Simulation summary

## BiVO₄ (space group Pbcn)
HSE06 hybrid DFT results
volume: 13.4 Å³/atom
experiment: volume 13.51 Å³/atom (diffraction)

## PdZrSb2, (100) film, about 8 Å thick (on the ordered crystal's own axes), with Sn for the outermost Sb
r2SCAN meta-GGA results
work function Φ: 4.28 eV

## SrIn₂S₄ (space group I422)
HSE06 hybrid DFT results
computed energy band gap: 3.33 eV

## Ti₄Fe(1 0 0) surface (space group I4/m), 7.1 Å thick layer
r2SCAN meta-GGA results
E_surf: 2.41 J m⁻²

## BaGaTaO5 (space group C2/c), (110) surface, 10.7 Å film
rev-vdW-DF2 results
electron affinity (EA): 1.95 eV

## Mn2Al (space group I4/mmm), Co substituting for Mn, 1 in 18
DFT-LDA results
remark: doubtful: it includes the strain energy of another functional's geometry
energy of substitution: 0.21 eV

## TaW₃S₄Se₄ (space group Cm), Cl atom occupying a Se lattice site (ClSe) (site 4 of 4), 1 in every 8 substituted
HSE06+D3(BJ) results
mean density of states in a window of roughly ±0.4 eV centred on EF: 0.136 states/eV per atom

## Y6GaSb2 (space group P-62m), (10-10) surface, 14.1 Å film
SG4 results
mean density of states in a window of roughly ±0.2 eV centred on EF: 1.248 states/eV per atom

## W₂VSe₆ (space group Cm)
rev-vdW-DF2 results
mean density of states in a window of roughly ±0.4 eV centred on EF: 0.413 states/eV per atom

## Hf4GeC2Bi (space group P-6m2), (11-20) surface, 5.0 Å film
HSE06 hybrid DFT results
remark: doubtful: it includes the strain energy of another functional's geometry
E_surf: 1.97 J m⁻²

## BaSrZrMnO6 (space group F-43m)
DFT (PBEsol) results
remark: not the ground state
Voigt–Reuss–Hill shear modulus: 105.5 GPa
polycrystalline Young's modulus (Hill): 264.0 GPa
ω_max(Γ) of the simulation cell: 785.0 cm-1
maximum atom-resolved spin moment: 2.469 μ_B
E_mix (ref. Sr₂ZrMnO₆ and Ba₂ZrMnO₆, both Fm-3m): 4.966 meV/atom
Poisson's ratio (Hill): 0.251

## Pd₇SnGe₂ (space group Fmmm), Ag atom occupying a Pd lattice site (AgPd) (11-fold site), 1 in every 21 substituted
r2SCAN meta-GGA results
mean density of states in a window of roughly ±0.4 eV centred on EF: 0.337 states/eV per atom

## InAl₅N₃As₃ (space group Cm), neutral As vacancy (VAs) (site 1 of 3), 36-atom cell, μi = μi(pure element)
PET-OMAD-S (machine-learned potential) results
energy of formation: 1.18 eV

## SrV3O8 (space group C2/m), (100) surface, 4.3 Å film
r2SCAN meta-GGA results
VBM depth below vacuum: 6.02 eV

## RbAgF₂(11-20) surface (space group R-3m), 12.3 Å thick layer
HSEsol+SOC results
VBM depth below vacuum: 5.91 eV

## AuSn₂Sb(11-20) surface (space group R3m), 6.2 Å thick layer
DFT (PBEsol) results
remark: doubtful
mean density of states in a window of roughly ±0.2 eV centred on EF: 0.407 states/eV per atom

## Sc5Se4S (space group I4/m), neutral Sc vacancy (next to 2 S and 4 Se), 30-atom cell, from the pure elements
DFT (PBEsol) results
energy of formation: 1.13 eV

## Al6PAs3Sb2 (space group P3m1), neutral Al vacancy (site 6 of 6), 48-atom cell
r2SCAN+rVV10 results
remark: doubtful
net μ_spin per cell: 0.234 μ_B
maximum atom-resolved spin moment: 0.048 μ_B

## BaPd₅Au₇ (space group Imm2)
r2SCAN meta-GGA results
mean density of states in a window of roughly ±0.4 eV centred on EF: 0.458 states/eV per atom

## AgCu(11-20) surface (space group R-3m), 5.5 Å thick layer
vdW-DF-cx results
mean density of states in a window of roughly ±0.2 eV centred on EF: 0.340 states/eV per atom

## Hf3Zr3TaN8 (space group R-3m), neutral Hf vacancy, 30-atom cell
vdW-DF-cx results
mean density of states in a window of roughly ±0.4 eV centred on EF: 0.218 states/eV per atom

## TiRhAl₅ (space group P4/mmm), Ir atom occupying a Rh lattice site (IrRh), 1 in every 4 substituted
MS0 results
mean density of states in a window of roughly ±0.4 eV centred on EF: 0.375 states/eV per atom

## Ba₂SrPd(0 1 0) surface (space group Immm), 6.1 Å thick layer
SG4 results
remark: doubtful: it includes the strain energy of another functional's geometry
E_surf: 0.39 J m⁻²

## In₄NP₂As (space group Cm)
DFT (PBEsol) results
lowest optical phonon frequency at Γ (imaginary shown as negative): 48.90 cm-1